crystal, symmetry, system, observed, theory, V/N [Å³/atom]
tetragonal copper aluminum diselenide (CuAlSe2), #84, -, CuAlSe2 (I-42d): volume 21.54 Å³/atom (diffraction), SOGGA, 23.9
orthorhombic KIn3Br4, #65, -, -, MACE-MPA-0 (machine-learned potential), 38.2
monoclinic K2Li2ThO4, #12, -, -, GGA-PBEsol, 15.9
monoclinic Sr4CdCuP2As2, #6, -, -, r²SCAN, 28.3
hexagonal Sc3ZnIn3Si2, #189, -, -, BEEF-vdW, 20.1
Y2ZrP3, I4/mmm, -1% biaxial strain in the (001) plane, -, HSE06, 20.6
tetragonal BeZn3Te4, #115, under biaxial strain of +1.2% in the (100) plane, -, LDA, 26.1
cubic Fe3Ge, #225, uniaxial strain ε = -1.2% along [111], unstrained Fe3Ge (P63/mmc): volume 12.21 Å³/atom (diffraction), BEEF-vdW, 11.8